{"compound": "MgZnAl", "space_group": "Imma", "method": "GGA-PBEsol", "atomic volume [Å³/atom]": 17.3}
{"compound": "ordered Ge₀.₂₅Si₀.₇₅C", "space_group": "P4̄m2", "system": "-1.5% uniaxial strain along [001]", "method": "r2SCAN meta-GGA", "atomic volume [Å³/atom]": 10.6}
{"compound": "W₃Hg", "space_group": "Pm3̄n", "method": "HSE06 hybrid DFT", "atomic volume [Å³/atom]": 16.4}
{"compound": "PtCoSi", "space_group": "P4/nmm", "method": "GGA-PBEsol", "atomic volume [Å³/atom]": 12.5}
{"compound": "SrHfNb2O8", "space_group": "P-3m1", "method": "PET-OMat-S (machine-learned potential)", "atomic volume [Å³/atom]": 17.6}
{"compound": "LiO", "space_group": "C2/m", "measured": "LiO (P63/mmc): volume = 8.47 Å³/atom (diffraction)", "method": "DFT-LDA", "atomic volume [Å³/atom]": 8.3}
{"compound": "ZrMn₄Cu", "space_group": "F4̄3m", "method": "SevenNet-l3i5 (machine-learned potential)", "atomic volume [Å³/atom]": 12.6}
{"compound": "Cr6Al2GaC3", "space_group": "C2/m", "method": "r2SCAN meta-GGA", "remark": "doubtful", "atomic volume [Å³/atom]": 11.2}
{"compound": "Y₄MnFeZn₂C₂", "space_group": "I4/mmm", "method": "PET-OMat-S (machine-learned potential)", "atomic volume [Å³/atom]": 18.2}
{"compound": "InGa3BSb5", "space_group": "R3m", "method": "PET-OMat-S (machine-learned potential)", "atomic volume [Å³/atom]": 28.8}
{"compound": "MgBeZn₂Te₄", "space_group": "R3m", "method": "MACE-MPA-0 (machine-learned potential)", "atomic volume [Å³/atom]": 29.2}
{"compound": "Pb4CdTe5", "space_group": "I4/m", "method": "BEEF-vdW", "atomic volume [Å³/atom]": 35.2}
{"compound": "La₂CrMoO₈", "space_group": "C2", "system": "+3% uniaxial strain along [001]", "method": "r2SCAN meta-GGA", "atomic volume [Å³/atom]": 13.7}
{"compound": "ordered Cs₀.₅Li₀.₅I", "space_group": "P4/nmm", "system": "+3% uniaxial strain along [001]", "method": "PET-OMat-S (machine-learned potential)", "atomic volume [Å³/atom]": 44.4}
{"compound": "Ca2AuPd", "space_group": "P4/mmm", "method": "BLYP", "atomic volume [Å³/atom]": 24.4}
{"compound": "ZrNbRe₂", "space_group": "P4/mmm", "method": "PET-OMAD-S (machine-learned potential)", "atomic volume [Å³/atom]": 16.6}
{"compound": "LaIr2Al2B", "space_group": "P4/mmm", "method": "DFT-LDA", "atomic volume [Å³/atom]": 16.2}
{"compound": "In₂Ga₄As₃Sb₃", "space_group": "P3m1", "method": "GGA-PBEsol", "atomic volume [Å³/atom]": 27.4}
{"compound": "Mg2HgPb", "space_group": "Fm-3m", "method": "HSE06 hybrid DFT", "atomic volume [Å³/atom]": 23.3}
{"compound": "moganite (SiO₂)", "space_group": "C2/c", "system": "+1% biaxial strain in the (010) plane", "measured": "unstrained SiO2 (C2/c): volume = 12.67 Å³/atom (298 K, diffraction)", "method": "non-SCC DFTB (tight binding)", "atomic volume [Å³/atom]": 12.9}
{"compound": "SrNiGa₃", "space_group": "I4mm", "method": "SCAN", "atomic volume [Å³/atom]": 19.0}
{"compound": "Al₃Ga₃P₄As₂", "space_group": "P3m1", "method": "DFT-LDA", "atomic volume [Å³/atom]": 20.6}
{"compound": "Ca2CdSe2F2", "space_group": "P-4m2", "method": "PET-MAD-S 1.6 (machine-learned potential)", "atomic volume [Å³/atom]": 20.0}
{"compound": "ThCr2Si2-type GdIr₂Si₂", "method": "HSE06 hybrid DFT", "atomic volume [Å³/atom]": 16.5}
{"compound": "Hf₂N₂S", "space_group": "Immm", "method": "WC", "atomic volume [Å³/atom]": 16.3}
{"compound": "Ir4Cu5Pd", "space_group": "P2/m", "method": "DFT-LDA", "atomic volume [Å³/atom]": 12.7}
{"compound": "Pd", "measured": "volume = 14.75 Å³/atom (diffraction)", "method": "rSCAN", "atomic volume [Å³/atom]": 14.9}
{"compound": "Ru₇Co", "space_group": "Fm3̄m", "method": "r2SCAN meta-GGA", "atomic volume [Å³/atom]": 13.2}
{"compound": "YOI", "space_group": "Pmmn", "method": "SCAN+rVV10", "atomic volume [Å³/atom]": 26.8}
{"compound": "TiMn₇Ge₄", "space_group": "C2/m", "method": "GGA-PBEsol", "atomic volume [Å³/atom]": 12.4}
{"compound": "BiRhI₆", "space_group": "C2", "method": "SevenNet-l3i5+D3(BJ) (machine-learned potential)", "atomic volume [Å³/atom]": 37.2}
{"compound": "MgSn₅", "space_group": "P6̄2m", "method": "PBEsol+SOC", "atomic volume [Å³/atom]": 25.4}